Computed values

[GGA-PBEsol] rhombohedral LaCuS2 (space group R-3m, no. 166) (remark: without LO-TO splitting): highest optical phonon frequency at Γ = 423 cm⁻¹
[PET-MAD-S 1.6 (machine-learned potential)] trigonal WAlC2 (space group P3m1, no. 156) (remark: without LO-TO splitting): highest optical phonon frequency at Γ = 794 cm⁻¹
[LDA] CaCP2 (space group R-3m) (remark: without LO-TO splitting): highest optical phonon frequency at Γ = 1297 cm⁻¹
[GGA-PBE] InAs (indium(III) arsenide), at 4.5 gigapascals (remark: without LO-TO splitting): highest optical phonon frequency at Γ = 220 cm⁻¹ [measured: InAs (zincblende, F-43m) at ambient pressure: highest zone-centre phonon 217.4 cm⁻¹ (300 K, polarized micro-Raman)]
[MACE-MPA-0 (machine-learned potential)] HfSiC2 (space group R3m) (remark: without LO-TO splitting): highest optical phonon frequency at Γ = 633 cm⁻¹
[optB88-vdW] antifluorite potassium telluride (remark: without LO-TO splitting): highest optical phonon frequency at Γ = 112 cm⁻¹
[GGA-PBE] L12 ScGa3 (space group Pm-3m, no. 221), (111)-plane biaxial strain: -1.5% (remark: without LO-TO splitting): highest optical phonon frequency at Γ = 251 cm⁻¹
[GGA-PBE] tetragonal AlBP2 (space group P-4m2, no. 115), (110)-plane biaxial strain: -2.25% (remark: without LO-TO splitting): highest optical phonon frequency at Γ = 671 cm⁻¹
[PET-OMAD-S (machine-learned potential)] rock-salt strontia, at 3 gigapascals (remark: without LO-TO splitting): highest optical phonon frequency at Γ = 213 cm⁻¹ [measured: SrO (Fm-3m) at ambient pressure: highest zone-centre phonon 224.2 cm⁻¹ (TO mode)]
[GFN1-xTB (tight binding)] fluorite-type cobalt disilicide, under uniaxial strain of +2% in the [110] direction, other dimensions fixed (remark: without LO-TO splitting): highest optical phonon frequency at Γ = 323 cm⁻¹
[GGA-PBEsol] rhombohedral CdCN2 (cadmium cyanamide) (space group R-3m, no. 166) (remark: without LO-TO splitting): highest optical phonon frequency at Γ = 2042 cm⁻¹
[PET-MAD-S 1.6 (machine-learned potential)] GaBP2 (space group P-4m2) (remark: without LO-TO splitting): highest optical phonon frequency at Γ = 688 cm⁻¹
[GGA-PBEsol] tetragonal RhIrAl2 (space group P4/mmm, no. 123) (remark: without LO-TO splitting): highest optical phonon frequency at Γ = 426 cm⁻¹
[GGA-PBEsol] Ti2RuC (space group P63/mmc) (remark: without LO-TO splitting): highest optical phonon frequency at Γ = 618 cm⁻¹
[PBE+D3(BJ)] CdCl2-type CdBr2 (space group R-3m), at 2 GPa (remark: without LO-TO splitting): highest optical phonon frequency at Γ = 166 cm⁻¹
[PET-OMat-S (machine-learned potential)] orthorhombic Mo2IrCu (space group Pmm2, no. 25) (remark: without LO-TO splitting): highest optical phonon frequency at Γ = 238 cm⁻¹
[GGA-PBEsol] B3 beryllium sulphide, at 6 gigapascals (remark: without LO-TO splitting): highest optical phonon frequency at Γ = 624 cm⁻¹
[GGA-PBEsol] tetragonal WMoC (space group I-4m2, no. 119) (remark: without LO-TO splitting): highest optical phonon frequency at Γ = 764 cm⁻¹
[GGA-PBEsol] orthorhombic VPd2 (space group Immm, no. 71) (remark: without LO-TO splitting): highest optical phonon frequency at Γ = 232 cm⁻¹
[GGA-PBEsol] VTaNb2C4 (space group I-4m2) (remark: without LO-TO splitting): highest optical phonon frequency at Γ = 684 cm⁻¹
[GGA-PBEsol] β-lead difluoride, at 20 gigapascals (remark: without LO-TO splitting): highest optical phonon frequency at Γ = 332 cm⁻¹ [measured: PbF2 (Fm-3m) at ambient pressure: highest zone-centre phonon 257 cm⁻¹ (300 K, Raman scattering)]
[GGA-PBEsol] trigonal PbMg2N2 (space group P-3m1, no. 164), at the lattice parameters of CaMg2N2 (remark: without LO-TO splitting): highest optical phonon frequency at Γ = 519 cm⁻¹
[r²SCAN] rock-salt HfN (space group Fm-3m), +1.6% uniaxial strain along [110] (remark: without LO-TO splitting): highest optical phonon frequency at Γ = 497 cm⁻¹
[GGA-PBEsol] antifluorite disodium oxide (remark: without LO-TO splitting): highest optical phonon frequency at Γ = 281 cm⁻¹
[r²SCAN] trigonal Nb4Al2CN (space group P-3m1, no. 164) (remark: without LO-TO splitting): highest optical phonon frequency at Γ = 652 cm⁻¹
[GGA-PBEsol] AlB2-type NbB2 (space group P6/mmm), at 6 GPa (remark: without LO-TO splitting): highest optical phonon frequency at Γ = 840 cm⁻¹
[GGA-PBEsol] tetragonal LaIr2Si2 (space group I4/mmm, no. 139) (remark: without LO-TO splitting): highest optical phonon frequency at Γ = 415 cm⁻¹
[GGA-PBEsol] Cu3Au-type PtCu3 (remark: without LO-TO splitting): highest optical phonon frequency at Γ = 240 cm⁻¹
[GGA-PBEsol] tetragonal NbAl2Ir (space group P4/mmm, no. 123) (remark: without LO-TO splitting): highest optical phonon frequency at Γ = 370 cm⁻¹
[GGA-PBEsol] C (space group Fd-3m), at 8 GPa (remark: without LO-TO splitting): highest optical phonon frequency at Γ = 1332 cm⁻¹ [measured: C (diamond, Fd-3m) at ambient pressure: highest zone-centre phonon 1332 cm⁻¹ (single crystal, T2g, Raman)]
[GGA-PBEsol] tetragonal LiMg2P2 (space group I4/mmm, no. 139) (remark: without LO-TO splitting): highest optical phonon frequency at Γ = 345 cm⁻¹
[GGA-PBEsol] hexagonal ordered Ta0.5Nb0.5C (space group P-6m2, no. 187) (remark: without LO-TO splitting): highest optical phonon frequency at Γ = 693 cm⁻¹